## trigonal Ge2SSe3 (#156), keeping the Ti2SSe3 lattice
PBE+D3(BJ) results
mean density of states in a window of roughly ±0.2 eV centred on EF: 0.239 states/eV per atom

## tetragonal Co12MoNb3 (#123)
SevenNet-0 (machine-learned potential) results
lowest optical-branch frequency at the BZ center (negative for an imaginary mode): 87.81 cm^-1

## layered lithium cobalt dioxide, (0001) in-plane biaxial strain of +1%
PBE results
remark: without LO-TO splitting
highest-frequency Γ mode without LO–TO splitting: 561 cm^-1
experimental value: unstrained LiCoO2 (R-3m): highest zone-centre phonon 594 cm⁻¹ (powder, Raman mapping)

## SnO, sheet
r²SCAN results
lattice constant a: 3.773 Å
mean distance to the closest neighbouring atom: 2.220 Å
vertical distance between the top and bottom atoms: 2.342 Å
min. O–1NN distance: 2.220 Å
longest O–neighbour distance in the first coordination sphere: 2.220 Å

## BN (P63/mmc), -1% biaxial strain in the (0001) plane
vdW-DF-cx results
remark: without LO-TO splitting
highest-frequency Γ mode without LO–TO splitting: 1404 cm^-1
experimental value: unstrained BN (hexagonal, P63/mmc): highest zone-centre phonon 1370 cm⁻¹ (Lorentz oscillator parameters from literature infrared data)

## tetragonal K2BrCl (#123)
PET-MAD-S 1.6 (machine-learned potential) results
E_form: -2.12 eV per atom

## tetragonal Al2PtNiRu (#107)
PBEsol results
mean density of states in a window of roughly ±0.2 eV centred on EF: 1.166 states/eV per atom

## monoclinic SiGe5N8 (#6)
GLLB-SC results
electron band mass: 0.29 m₀

## orthorhombic Mo3W (#51)
EAM (force field) results
volume per atom: 15.8 Å^3/atom

## L12 TaRh3 (Pm-3m)
PET-MAD-S 1.6 (machine-learned potential) results
volume per atom: 14.5 Å^3/atom
experimental value: volume 14.38 Å³/atom (diffraction)

## tetragonal HgCdI4 (#115), (001) in-plane biaxial strain of -0.75%
PBE+D3(BJ) results
lowest optical-branch frequency at the BZ center (negative for an imaginary mode): 15.85 cm^-1

## La3TaO7 (C2221)
r²SCAN+rVV10 results
harmonic average of the effective mass of holes over crystal directions: 1.978 m₀